Computed values

With PBEsol, we obtain for AlB2-type ZrB₂ an elastic constant C33 of 453 GPa, an elastic constant C44 of 266 GPa and an elastic constant C66 of 264 GPa. In experiments on it, the C33 is 436 GPa (single crystal, 300 K, rectangular parallelepiped resonance), the C44 is 247.5 GPa (single crystal, 300 K) and the C66 is 255.4 GPa (single crystal, 300 K, rectangular parallelepiped resonance).
With PET-OMATPES (a learned potential that was trained on r2SCAN), at its own relaxed structure and not DFT's, we obtain for brucite Mg(OH)₂ a formation energy of -1.86 eV per atom. When it is measured, the formation enthalpy is -221.9 kcal/mol (brucite, 298 K).
Calculations on beta-brass (CuZn) [No. 221] with RPBE yield an elastic constant C33 of 108 GPa, an elastic constant C44 of 79.4 GPa and an elastic constant C66 of 79.4 GPa. As measured, it has a C44 of 82.4 GPa (298 K, adiabatic).
Calculations on defect stannite HgIn₂Te₄ with revPBE yield a calculated least direct gap of 0.49 eV. Experiment gives it a band gap of 0.9 eV (defect stannite, single crystal, 300 K, direct, E perpendicular to c, electroreflectance).
Calculations on AlB2-type MgB₂ [No. 191] with LDA, Reuss's bound, as under hydrostatic pressure yield a bulk modulus of 155 GPa. When it is measured, the bulk modulus is 143.9 GPa (ceramic, resonant ultrasound spectroscopy).
Calculations on La2Zr2O7 [Fd-3m] with PBE yield an elastic constant C33 of 263 GPa, an elastic constant C44 of 85.0 GPa and an elastic constant C66 of 85.0 GPa.
Calculations on NaCl-type CsF (geometry: r2SCAN) with DD-r2SCANH with spin-orbit coupling yield a calculated band gap of 10.11 eV. In experiments on it, the band gap is 9.9 eV (rocksalt).
Calculations on Bi12TiO20 [I23] with LAK yield a bulk modulus of 57 GPa.
With AFQMC, we obtain for chalcopyrite CuGaS₂ (geometry: r2SCAN) (remark: in a supercell of 8 atoms, carried to the infinite crystal by the RPA) a volume of 18.6 Å³ per atom. Experiment gives CuGaS2 (I-42d) a volume of 18.72 Å³/atom (diffraction).
With RPBE, we obtain for BaMnO₃ [No. 186] (remark: in its own antiferromagnetic order) a net magnetic moment of 0.00 μB per atom.
With DD-RSH-CAM with spin-orbit coupling, we obtain for Zn₂In₂S₅ [No. 160] (cell and ions relaxed in r2SCAN+rVV10) a calculated band gap of 1.19 eV. Measurements on it find a band gap of 2.7 eV (IIIa, 300 K, direct, E perpendicular to c, absorption).
With r2SCAN+D4, we obtain for NaCl-type NaI a bulk modulus of 18 GPa. When it is measured, the bulk modulus is 16.1 GPa (295 K, average of room-temperature measurements in Landolt-Börnstein).